Simulation summary

Formula & Symmetry & System & Method & Remark & Result & expt. \\
\hline
Bi$_{2}$Te$_{2}$Se & P2$_{1}$/m & - & HSE & - & length of lattice vector a 6.425 Å; lattice parameter b 4.358 Å; unit-cell edge length c 12.24 Å; density ρ 7.416 g/cc; avg. NN distance r$_{NN}$ 2.887 Å; β (conventional cell) 100.8 deg & Bi2Te2Se (kawazulite, R-3m): density = 8.08 g/cm³ (calculated from X-ray cell) \\
In$_{6}$P$_{2}$As$_{3}$Sb & P2/m & - & PET-MAD-S 1.6 (machine-learned potential) & - & lowest zone-centre optic mode frequency (negative when imaginary) 20.34 cm-1 & - \\
KRbAl$_{2}$As$_{2}$O & P$\bar{1}$ & - & HSE & doubtful & hole effective mass m$_{h}$* harmonically averaged over directions 0.458 m_0 & - \\
Mg$_{2}$SiO$_{4}$ & P$\bar{3}$m1 & scandium substituting for magnesium (site 1 of 2), 1/8 substitution & r²SCAN & - & length of lattice vector a 6.030 Å; unit-cell edge length c 4.757 Å; avg. dopant–NN distance (6 neighbors) 2.265 Å; ΔV/V (per-atom volumes) 3.214 % & - \\
FrKI$_{2}$ & R$\bar{3}$m & - & HSE & - & volume per atom 54 Å3/atom & - \\
SrMg$_{5}$Y$_{4}$ & P4/mmm & lanthanum substituting for yttrium (next to 8 Mg and 6 Y), 1/16 substitution & r²SCAN & - & substitution energy E$_{sub}$ 0.1 eV & - \\
ordered AgGaTe$_{0.25}$S$_{0.25}$Se$_{1.5}$ & P1 & - & HSE & doubtful: it includes the strain energy of another functional's geometry & mixing energy relative to Ag$_{2}$Ga$_{2}$SSe$_{3}$ and Ag$_{2}$Ga$_{2}$TeSe$_{3}$ in the P1 structure -23.93 meV per atom & - \\
ordered BeSn$_{0.5}$Si$_{0.5}$As$_{2}$ & I$\bar{4}$ & - & GAM & - & theoretical largest spacing between adjacent energy levels near the Fermi level 0.899 eV; theoretical energy gap between occupied and unoccupied states 0.899 eV & - \\
Zr$_{4}$Ti$_{7}$VMo$_{4}$ & C2/m & large pair separation & HSE & doubtful: it includes the strain energy of another functional's geometry & binding energy E$_{b}$ of the defect pair (negative for attraction) -0.035 eV & - \\
Sb$_{2}$STe$_{2}$ & P2/m & - & PET-OMAD-S+D3(BJ) (machine-learned potential) & - & G$_{VRH}$ 22.19 GPa; E$_{VRH}$ 57.37 GPa; polycrystalline Poisson's ratio ν (Hill average) 0.293 & - \\
Ba$_{4}$As$_{2}$O & I4mm & - & GGA-PBEsol & - & formation energy from the elements -1.6 eV atom⁻¹ & - \\
Pd2CeGe2 & I4/mmm & - & DFT-LDA & doubtful: the run may have ended in a false, metastable or unconverged electronic or spin state & D(E) averaged from about 0.4 eV below to about 0.4 eV above E$_{F}$ 2.369 states/eV per atom; maximum atom-resolved spin moment 0.000 Bohr magnetons & ordered moment = 0.85 μB (ThCr2Si2-type tetragonal, powder, for Ce, 1.8 K, neutron diffraction) \\